First-principles data

- CdMg$_{2}$Se$_{4}$Zn (P-42m): PBEsol (remark: without LO-TO splitting) top zone-centre optical mode 292 cm⁻¹
- orthorhombic N$_{5}$Ta$_{3}$: PBEsol (remark: without LO-TO splitting) top zone-centre optical mode 884 cm⁻¹; vs expt.: N5Ta3 (orthorhombic N5Ta3, Cmcm): highest zone-centre phonon 910 cm⁻¹ (film, 300 K, Raman spectroscopy)
- ISSc (R-3m): r2SCAN+D3(BJ) (remark: without LO-TO splitting) top zone-centre optical mode 317 cm⁻¹
- AgCaCl$_{3}$ (P-31m): SevenNet-0 (machine-learned potential) (remark: doubtful: it relaxed to a cell whose proportions differ from the given one's by over 8%; without LO-TO splitting) top zone-centre optical mode 222 cm⁻¹
- Au$_{2}$BrI (P-42$_{1}$m), uniaxially strained by +1% along [110], zero transverse strain: HSE06+D3(BJ) (remark: without LO-TO splitting) top zone-centre optical mode 239 cm⁻¹
- CaCu$_{2}$Zn$_{2}$ (I4/mmm): HSE06 (remark: without LO-TO splitting) top zone-centre optical mode 197 cm⁻¹
- Cu$_{2}$PbTe$_{3}$ (Imm2): PBEsol (remark: without LO-TO splitting) top zone-centre optical mode 186 cm⁻¹
- HfTiZn$_{2}$ (Fm-3m): PET-OMAD-S (machine-learned potential) (remark: without LO-TO splitting) top zone-centre optical mode 223 cm⁻¹